Within HSE06, Cl6 Mn1 Sn1 [R3] (+3% biaxial strain in (0001), no Poisson relaxation) is found to have a net magnetic moment μ of 0.6 μB per atom.

In the lab, HgIn2Se4 (I-4) shows a density of 6.3 g/cm³ (defect chalcopyrite) and a = 5.77 Å (tetragonal). HgIn2Se4 [I-4] was studied in PBEsol, where its density ρ equals 6.291 g/cm^3, its nearest-neighbor distance averaged over all atoms equals 2.611 Å, its unit-cell parameter a equals 5.846 Å, its unit cell dimension c equals 11.53 Å and its average Hg-site bond length (4 nearest neighbors) equals 2.667 Å.

Within SevenNet-l3i5 (machine-learned potential), Ge1 Si1 Ta1 V1 [Pmm2] (remark: doubtful: it relaxed to a cell whose proportions differ from the given one's by over 8%) is found to have a lowest Γ-point phonon frequency excluding acoustic modes (imaginary reported as negative) of -38.88 cm⁻¹.

Within PBEsol, Ag2 Cu1 In1 [P4/mmm] is found to have a bulk modulus B of 111 GPa.

cubic GeTiO3 was studied in LDA, where its bulk modulus B equals 211 GPa.

Experiment gives AuSn4 (Ccce) a = 6.547, b = 11.757, c = 6.496 Å (X-ray diffraction, on the paper's own axes). Experiment gives unstrained AuSn4 (Aea2) a density of 8.931 g/cm³ (297.8 K, specific gravity of alloy at this composition). eta-AuSn4 [Ccce] (ε_biax = +0.8% in the (010) plane) was studied in PBE, where its unit-cell parameter a equals 6.724 Å, its length of lattice vector b equals 11.82 Å, its unit cell dimension c equals 6.605 Å, its density ρ equals 8.500 g/cm^3, its nearest-neighbor distance averaged over all atoms equals 2.909 Å and its shortest Sn nearest-neighbour distance equals 2.909 Å.

In the lab, HfSiO4 (amorphous) shows a band gap of 6.0 eV. Within HSE06@PBE, HfSiO4 (hafnium(IV) silicate) [I41md] is found to have a theoretical E_g of 5.4 eV.

Experiment gives FePt (CuAu type (L1_0), P4/mmm) at ambient pressure a = 2.719, c = 3.722 Å (primitive tetragonal cell, c/a = 1.369). Experiment gives FePt (tetraferroplatinum, tetragonal, P4/mmm) at ambient pressure a density of 15.16 g/cm³. L10 iron platinum (at 5 GPa) was studied in PBE, where its unit-cell parameter a equals 2.705 Å, its unit cell dimension c equals 3.737 Å, its density ρ equals 15.24 g/cm^3, its nearest-neighbor distance averaged over all atoms equals 2.674 Å, its shortest Fe nearest-neighbour distance equals 2.674 Å and its distance from iron to the furthest atom in its first coordination sphere equals 2.705 Å.

When unstrained Sb (R-3m) is measured, the volume is 30.21 Å³/atom (299 K, diffraction). Within vdW-DF-C09, gray antimony (Sb) (ε_biax = -2% in the (10-10) plane) is found to have an atomic volume of 30 Å³ per atom.

Ba2PbP2 [P-4m2] was studied in PBE, where its lowest Γ-point phonon frequency excluding acoustic modes (imaginary reported as negative) equals 33.34 cm⁻¹.

Within PBEsol, Ni1 Ru3 Si8 [Pmmm] is found to have a density of electronic states g(E) within roughly 0.4 eV on either side of the Fermi level of 0.391 states/eV per atom.

Within Stillinger-Weber (force field), Cd1 S2 Se2 Zn3 [P3m1] (ε_biax = -2.4% in the (0001) plane) is found to have an energy difference ΔE with respect to the unstrained lattice of 10.90 meV per atom and an average in-plane stress (tensile positive) of -3.331 GPa.

Measurements on In (phase not stated) find a band gap of 0 eV (a metal, no gap). Within LDA, hcp In [P63/mmc] (started as hcp) is found to have a theoretical E_g of 0.0 eV.

In2 N5 Sc2 Y1 [Imm2] was studied in PBEsol, where its enthalpy of formation equals -1.1 eV/atom.

AuAg4 [R-3m] was studied in PBE, where its enthalpy of formation equals 0.0 eV/atom.

N5 Nb2 Ti3 [Immm] was studied in PBE, where its density of electronic states g(E) within roughly 0.2 eV on either side of the Fermi level equals 0.458 states/eV per atom.